Calculated properties

Within r²SCAN+rVV10, trigonal AuCs3I2 in P-3m1 is found to have a volume of 44.1 Å³/atom. NaLi2Sc4Mo5Co2 in P4/mmm was studied in DFT (r2SCAN), where its volume equals 18.8 Å³/atom. Within DFT (r2SCAN), monoclinic InBeSiN3 in Cc is found to have a volume of 10.3 Å³/atom. Within DFT (r2SCAN), hexagonal NiMgEr in P-62m is found to have a volume of 19.3 Å³/atom. Ca3Mg2As2Te2 in P-3m1 was studied in r²SCAN+rVV10, where its volume equals 27.1 Å³/atom. orthorhombic CoCrB in Pnma was studied in DFT (r2SCAN), where its volume equals 9.2 Å³/atom. Within DFT (r2SCAN), orthorhombic PtLa in Pnma is found to have a volume of 25.3 Å³/atom. trigonal W5TaNa2N8 in P3m1 was studied in DFT (r2SCAN), where its volume equals 10.5 Å³/atom. Within r²SCAN+rVV10, tetragonal HfSe in I41md is found to have a volume of 19.2 Å³/atom. Within DFT (r2SCAN), tetragonal Hf4Ba7O13 in I4/mmm is found to have a volume of 18.7 Å³/atom. Within DFT (r2SCAN), tetragonal Nb4Ti16N20H in P-4 (no spin) is found to have a volume of 9.6 Å³/atom. rhombohedral nickel orthovanadate (Ni3V2O8) in R-3m was studied in r²SCAN+U, where its volume equals 10.7 Å³/atom. When Ni3V2O8 (Cmce) is measured, the volume is 10.65 Å³/atom (diffraction). Within r²SCAN+rVV10, monoclinic SnTe3 in C2/m is found to have a volume of 32.8 Å³/atom. Within r²SCAN+rVV10, La2CdTe4 in Fd-3m is found to have a volume of 39.0 Å³/atom. Within r²SCANh, monoclinic Nb16CuBa7O48 in Pm is found to have a volume of 13.7 Å³/atom. Within HSE06+D3, trigonal Hg3SiS2F6 in P-3m1 is found to have a volume of 16.8 Å³/atom. triclinic HfIn7Sc7SrF48 in P1 was studied in r²SCAN0, where its volume equals 16.1 Å³/atom. La2Ti3O7Se2 in Cmc21 was studied in hybrid DFT (HSE06), where its volume equals 16.9 Å³/atom. tetragonal Mo3AgO10 in P-4m2 was studied in r²SCAN+U, where its volume equals 19.4 Å³/atom. monoclinic B9C2N9 in Cm was studied in DFT (r2SCAN), where its volume equals 9.3 Å³/atom. Within r²SCAN+rVV10, trigonal Ti13Se8S18 in P-3 is found to have a volume of 20.2 Å³/atom. Within r²SCAN+rVV10, hexagonal Zr4CsN5 in P63/mmc is found to have a volume of 14.0 Å³/atom. Within DFT (r2SCAN), rhombohedral Ru4HgNa3O12 in R3 is found to have a volume of 12.4 Å³/atom. Within hybrid DFT (HSE06), hexagonal BaLiP in P-6m2 is found to have a volume of 25.1 Å³/atom.